First-principles data

| Formula | Space group | System | Method | Remark | Result | measured |
|---|---|---|---|---|---|---|
| Sr2MgIrO6 | Fm-3m, #225 | +2% biaxial strain in the (111) plane | PET-OMat-S (machine-learned potential) | - | volume 13.0 Å³/atom | - |
| TiWN | Cm, #8 | -0.75% biaxial strain in the (001) plane | r²SCAN | - | longest Ti–neighbour distance in the first coordination sphere 2.086 angstrom; lattice strain Δd/d0 of the (001) planes 0.669 % | - |
| K6ZnS4 | P6_3mc, #186 | - | GGA-PBEsol | - | a-axis lattice constant 9.707 angstrom; c-axis length 7.575 angstrom; density 2.301 g/cc; average nearest-neighbour interatomic distance 2.795 angstrom; shortest Zn–neighbor distance in the first coordination shell 2.399 angstrom; longest Zn–neighbour distance in the first coordination sphere 2.402 angstrom | a = 9.779, c = 7.623 Å (powder X-ray diffraction) |
| InSc2AlN4 | P-4m2, #115 | +0.75% biaxial strain in the (001) plane | r²SCAN0 | - | theoretical minimum direct band gap 3.966 eV | - |
| Sr2ZrO4 | Pbam, #55 | +0.5% biaxial strain in the (010) plane | MACE-MPA-0+D3(BJ) (machine-learned potential) | - | ΔE vs. the undeformed cell 0.448 meV per atom; average in-plane normal stress (+ tensile, − compressive) 0.938 GPa | - |
| Al3PAs2 | P3m1, #156 | +0.5% biaxial strain in the (11-20) plane | GGA-PBEsol | - | hole conductivity effective mass (directional harmonic mean) 0.280 mₑ | - |
| NbMo3C2N2 | Pm, #6 | -1.6% biaxial strain in the (010) plane | r²SCAN | - | longest Nb–neighbour distance in the first coordination sphere 2.218 angstrom; lattice strain Δd/d0 of the (010) planes 1.134 % | - |
| ScAlN2 | P4/mmm, #123 | +1% biaxial strain in the (001) plane | GGA-PBE | doubtful | static relative permittivity 173.8 | - |